{"compound": "AlTaTe4", "space_group": "P-6m2", "method": "PBE+D3(BJ)", "theoretical band gap [eV]": 0.0}
{"compound": "SrAl2TiO6", "space_group": "R32", "system": "pressurized to 1.5 GPa", "method": "PBE0", "theoretical direct band gap [eV]": 3.997}
{"compound": "ZrVMoN3", "space_group": "P3m1", "system": "pressurized to 4.5 GPa", "method": "DFT-PBE", "unit-cell parameter a [Å]": 3.057, "unit-cell edge length c [Å]": 7.534, "density ρ [g/cm³]": 7.627, "mean nearest-neighbour distance [Å]": 2.133, "mean bond length between the Zr site and its 6 nearest neighbours [Å]": 2.233}
{"compound": "titanium orthosilicate (TiSiO4)", "space_group": "Cmmm", "method": "DFT-PBEsol", "theoretical direct band gap [eV]": 1.087}
{"compound": "MoFe2Al", "space_group": "I4/mmm", "system": "-1.5% (001) biaxial strain", "method": "SevenNet-l3i5 (machine-learned potential)", "remark": "doubtful", "energy relative to the unstrained structure [meV/atom]": 2.450, "⟨σ_∥⟩ (tension positive) [GPa]": -1.941}
{"compound": "fct CoPt", "system": "pressurized to 1.5 GPa", "method": "DFT-r2SCAN", "net spin moment [μB/atom]": 1.2, "experiment": "CoPt (P4/mmm) at ambient pressure: net moment = 1.2 μB/atom"}
{"compound": "high tridymite (silicon dioxide)", "system": "-1% (11-20) biaxial strain", "method": "PBE+D3(BJ)", "volume per atom [A^3/atom]": 17, "experiment": "unstrained SiO2 (P63/mmc): volume = 15.23 Å³/atom (diffraction)"}
{"compound": "TiMo", "space_group": "Cmmm", "system": "+1% (001) biaxial strain", "method": "SCAN", "density of states N(E) averaged over approximately E_F ± 0.2 eV [states/eV per atom]": 1.101, "average electron speed at the Fermi level [10⁵ m/s]": 4.615}
{"compound": "Re3Mn3In2C2", "space_group": "P-4m2", "system": "-4.5% biaxial strain in the (001) plane, other dimensions held", "method": "DFT-PBEsol", "remark": "not the ground state", "mean nearest-neighbour distance [Å]": 2.097, "shortest bond length from Re to its first coordination sphere [Å]": 1.927, "maximum first-shell Re–neighbour separation r_max [Å]": 2.082}
{"compound": "NiSb3", "space_group": "Im-3", "system": "-1.5% biaxial strain in the (110) plane, other dimensions held", "method": "DFT-PBE", "mean nearest-neighbour distance [Å]": 2.560, "shortest bond length from Ni to its first coordination sphere [Å]": 2.555, "maximum first-shell Ni–neighbour separation r_max [Å]": 2.573}
{"compound": "PdNi3Ge2Si2", "space_group": "Pm", "method": "DFT (LDA)", "density of states N(E) averaged over approximately E_F ± 0.2 eV [states/eV per atom]": 0.268}
{"compound": "In3Ag5O4", "space_group": "C2/m", "method": "MACE-MPA-0 (machine-learned potential)", "lowest ω_opt(Γ) (< 0 if imaginary) [1/cm]": -51.44}
{"compound": "ordered Mo0.5W0.5", "space_group": "P4/mmm", "method": "PET-OMat-S (machine-learned potential)", "formation energy per atom [eV atom⁻¹]": 0.4}
{"compound": "Sn2Si6C7Ge", "space_group": "P3m1", "system": "-1% (0001) biaxial strain", "method": "DFT-PBEsol", "density of states N(E) averaged over approximately E_F ± 0.4 eV [states/eV per atom]": 0.202, "energy relative to the unstrained structure [meV/atom]": 10.33, "⟨σ_∥⟩ (tension positive) [GPa]": 0.868}
{"compound": "MnPd2Ni", "space_group": "Pmm2", "method": "DFT-PBEsol", "remark": "doubtful", "degree of spin polarisation around E_F [%]": -12.48}
{"compound": "SrZn2Sb2", "space_group": "P-3m1", "method": "RPBE+SOC", "density of states N(E) averaged over approximately E_F ± 0.2 eV [states/eV per atom]": 0.040}
{"compound": "boron phosphide (BP)", "space_group": "P-6m2", "method": "DFT (LDA)", "modulus of rigidity (Hill average) [GPa]": 48.68, "modulus of elasticity (Hill average) [GPa]": 120.0, "elastic constant C11 [GPa]": 427.7, "elastic constant C12 [GPa]": 128.3, "elastic constant C13 [GPa]": -0.11, "experiment": "BP (F-43m): shear modulus = 136 GPa, Young's modulus = 362 GPa (polycrystal, nanoindentation)"}
{"compound": "MoSeTe", "system": "nanosheet, uniaxial strain of -0.75% in the sheet plane, transverse to the shortest primitive vector", "method": "HSE06@PBE", "theoretical band gap [eV]": 1.8}
{"compound": "VMoSSeTe2", "space_group": "P3m1", "method": "PBE+D3(BJ)", "unit-cell parameter a [Å]": 3.363, "unit-cell edge length c [Å]": 25.59, "density ρ [g/cm³]": 6.799, "mean nearest-neighbour distance [Å]": 2.527, "shortest bond length from Mo to its first coordination sphere [Å]": 2.425, "maximum first-shell Mo–neighbour separation r_max [Å]": 2.719}
{"compound": "FeNbSe4", "space_group": "P2/m", "system": "pressurized to 3 GPa", "method": "r2SCAN+rVV10", "net spin moment [μB/atom]": 0.3}
{"compound": "Sr2HfTiO6", "space_group": "P4mm", "method": "DFT-PBEsol", "volume per atom [A^3/atom]": 13}
{"compound": "tetragonal diplatinum silicide", "method": "DFT-r2SCAN", "density of states N(E) averaged over approximately E_F ± 0.2 eV [states/eV per atom]": 0.238, "average electron speed at the Fermi level [10⁵ m/s]": 11.09}
{"compound": "W2NbGe2Si4", "space_group": "C2/m", "method": "DFT-r2SCAN", "density of states N(E) averaged over approximately E_F ± 0.2 eV [states/eV per atom]": 0.268}
{"compound": "NaMoO2", "space_group": "R-3m", "system": "+1.2% (0001) biaxial strain", "method": "DFT-PBE", "density of states N(E) averaged over approximately E_F ± 0.2 eV [states/eV per atom]": 0.301, "average electron speed at the Fermi level [10⁵ m/s]": 5.897, "energy relative to the unstrained structure [meV/atom]": 3.329, "⟨σ_∥⟩ (tension positive) [GPa]": 4.043}
{"compound": "ordered Sn0.25Si0.25Ge0.5", "space_group": "P3m1", "system": "+1% (0001) biaxial strain", "method": "rSCAN", "density of states N(E) averaged over approximately E_F ± 0.2 eV [states/eV per atom]": 0.046}
{"compound": "Au3Ga3Se5Te", "space_group": "Cm", "method": "PBE+D3(BJ)", "formation energy per atom [eV atom⁻¹]": -0.1}
{"compound": "CaInNH2", "space_group": "P-6m2", "method": "PET-OMAD-S (machine-learned potential)", "remark": "doubtful: it includes the strain energy of another functional's geometry", "formation energy per atom [eV atom⁻¹]": 0.1}
{"compound": "SrCuZnGe2", "space_group": "I-4m2", "method": "DFT-PBEsol", "unit-cell parameter a [Å]": 4.216, "unit-cell edge length c [Å]": 10.47, "density ρ [g/cm³]": 6.459, "mean nearest-neighbour distance [Å]": 2.651, "shortest bond length from Cu to its first coordination sphere [Å]": 2.505, "maximum first-shell Cu–neighbour separation r_max [Å]": 2.505}
{"compound": "γ-Y2Si2O7", "space_group": "P21/c", "system": "-2.25% biaxial strain in the (001) plane, other dimensions held", "method": "DFT-PBEsol", "mean nearest-neighbour distance [Å]": 1.726, "shortest bond length from O to its first coordination sphere [Å]": 1.616, "maximum first-shell O–neighbour separation r_max [Å]": 1.634}
{"compound": "NaAgLi2H8N4", "space_group": "C2", "system": "uniaxial [001] strain of +3.6%", "method": "DFT-PBEsol", "remark": "doubtful", "unit-cell parameter b [Å]": 10.04}
{"compound": "ordered Sn0.25Si0.75", "space_group": "P-4m2", "method": "revPBE", "lowest ω_opt(Γ) (< 0 if imaginary) [1/cm]": 101.2}
{"compound": "cubic K2SiF6", "space_group": "Fm-3m", "method": "DFT-r2SCAN", "static dielectric constant κ": 5}